Calculations on a sheet of AuAlSe2 (+0.75% biaxial strain in its plane) with rSCAN yield an elastic strain energy of 0.770 meV atom⁻¹ and an avg. in-plane σ2D (tension > 0) of 0.384 N/m.
Calculations on Sc3AlN4 (C2/m) (+6.75% shear deformation between [100] and [010]) with PBE yield an average nearest-neighbor distance of 2.105 Å, a smallest first-neighbour distance of aluminum of 2.042 Å and a longest Al bond length in the first coordination shell of 2.237 Å.
With r2SCAN+rVV10, we obtain for lead(II) sulfide (PbS) (P63mc) a frequency of the lowest Γ-point optical mode (negative values denote imaginary frequencies) of 31.80 cm^-1.
Calculations on Cd4SSeTe2 (Cm) with PBEsol yield a lattice parameter along the a axis of 14.63 Å, a unit cell dimension b of 4.400 Å, a lattice parameter c of 7.624 Å, a crystal density of 5.608 g/cm3, an average nearest-neighbor distance of 2.626 Å and a β angle of the conventional unit cell of 100.0 degrees.
With PBEsol, we obtain for Hf3Ti3Al6C10 (P-3m1) a ΔHf of -0.55 eV atom⁻¹.
With PBE, we obtain for VCo2NiSi2 (Pmn21) a longest V bond length in the first coordination shell of 2.865 Å.
With TPSS, we obtain for 4H diamond (carbon) (P63/mmc) a volume per atom of 5.7 A^3/atom. When C (Fd-3m) is measured, the volume is 5.67 Å³/atom (283 K, diffraction).
Calculations on Y4Bi2NbSbS14 (C2/m) with SevenNet-0 (machine-learned potential) yield a bulk modulus of 64 GPa.
Calculations on LuPdIn (P-62m) (+2% biaxial strain in (0001), no Poisson relaxation) with PBE yield a density of electronic states g(E) within roughly 0.2 eV on either side of the Fermi level of 0.640 states/eV per atom.
With PBE, we obtain for Zn2InAl3O8 (Cm) (+2% strain along the [100] axis, no transverse cell relaxation) (remark: doubtful) a mh* (harmonic average over directions) of 1.972 m_e.
With r²SCAN, we obtain for ZnCd3O4 (P-43m) (uniaxial strain ε = +1.5% along [001]) an elastic strain energy of 0.251 meV atom⁻¹ and a uniaxial stress (tension positive) of 0.401 GPa.
Calculations on CuAu-I AlInAs2 (uniaxial strain ε = +0.8% along [110]) with GW (G₀W₀@PBE) yield a theoretical VBM–CBM gap of 1.16 eV.
With LDA, we obtain for TiWO5 (Amm2) (under biaxial strain of -1.5% in the (010) plane) a lattice parameter along the a axis of 3.686 Å and a lattice parameter c of 12.36 Å.
With PBEsol, we obtain for a sheet of SnSSe (constrained to the WSSe lattice) a frequency of the lowest Γ-point optical mode (negative values denote imaginary frequencies) of 73.47 cm^-1.
With Stillinger-Weber (force field), we obtain for CdZnS2 (R3m) (+3.38% shear deformation between [11-20] and [1-100]) an elastic strain energy of 3.431 meV atom⁻¹ and a shearing stress of 1.446 GPa.
With PBE, we obtain for Li2TaNbO6 (R-3) a theoretical VBM–CBM gap of 2.88 eV.
Calculations on PbFCl-type SrFCl (under biaxial strain of +2.4% in the (001) plane) with r²SCAN (remark: doubtful) yield a mh* (harmonic average over directions) of 1.624 m_e.
Calculations on MnPdPt2 (P4mm) with PBEsol yield a total magnetic moment per atom of 1.03 μ_B/atom.
Calculations on ZrAg5Sn2 (Pmm2) (-1% biaxial strain in the (100) plane) with r²SCAN yield a lattice parameter along the a axis of 4.749 Å, a unit cell dimension b of 5.872 Å, a lattice parameter c of 5.574 Å, a crystal density of 9.273 g/cm3, an average nearest-neighbor distance of 2.917 Å and a smallest first-neighbour distance of tin of 2.931 Å.
With PBE, we obtain for cuprous telluride (Cu2Te) (Imm2) a volume per atom of 21.5 A^3/atom.
With PBE+D3(BJ), we obtain for indium monotelluride (InTe) (P63/mmc) a frequency of the lowest Γ-point optical mode (negative values denote imaginary frequencies) of 17.20 cm^-1.
With LDA, we obtain for Ni (Fm-3m) a total magnetic moment per atom of 0.57 μ_B/atom. In the lab, it shows a saturation moment per atom of 0.62 μB (fcc).
With GFN1-xTB (tight binding), we obtain for Ti3SiSe8 (C2/m) a density of electronic states g(E) within roughly 0.4 eV on either side of the Fermi level of 1.116 states/eV per atom, a GH of 48.30 GPa and a VRH-averaged elastic modulus E of 118.3 GPa.
Calculations on Ruddlesden-Popper Sr2ZrO4 (I4/mmm) (+1% uniaxial strain along [110], other dimensions held) with SevenNet-l3i5 (machine-learned potential) yield an elastic strain energy of 0.944 meV atom⁻¹ and a uniaxial stress (tension positive) of 1.878 GPa.
Calculations on rubidium bromide (RbBr) (Fm-3m) (constrained to the RbI lattice) with r²SCAN yield an average nearest-neighbor distance of 3.702 Å and an average nearest-neighbor distance at the 6-coordinate Br site of 3.702 Å.
Calculations on Cr2OSe (P-4m2) (AFM, alternating (100) planes) with LDA yield a largest local spin magnetic moment μ_spin of 1.941 μB and an energy referenced to the state obtained from a ferromagnetic (FM) initial guess of -155.4 meV per Cr atom.
Calculations on barium monoxide (BaO) (P4/nmm) with LDA (remark: without LO-TO splitting) yield a highest-frequency Γ mode without LO–TO splitting of 319 cm^-1. When BaO (Fm-3m) is measured, the highest zone-centre phonon is 146 cm⁻¹ (infrared TO mode).
Calculations on InGa3B2Sb6 (P3m1) with PET-OMAD-S (machine-learned potential) yield an elastic stiffness c44 of 24.35 GPa, a Poisson's ratio (Voigt–Reuss–Hill average) of 0.288, a hardness (Vickers, empirical estimate) of 4.227 GPa, a vL (polycrystal) of 4.014 km/s, a transverse sound velocity vt of the polycrystalline aggregate of 2.190 km/s and an elastic-constant Debye temperature TD of 247.0 K.
With PET-OMat-S (machine-learned potential), we obtain for HfTi2NiSi4 (Pm) a bulk modulus of 135 GPa.
With r²SCAN, we obtain for In4Se3S (Pm-3m) (-1.5% uniaxial strain along [111]) a frequency of the lowest Γ-point optical mode (negative values denote imaginary frequencies) of 23.59 cm^-1.
Calculations on MgCuO2 (Cm) with SevenNet-l3i5 (machine-learned potential) yield a bulk modulus of 103 GPa.
Calculations on La2YTaO7 (Cmmm) (at 10 GPa) with HSE06@PBE yield a theoretical VBM–CBM gap of 4.58 eV.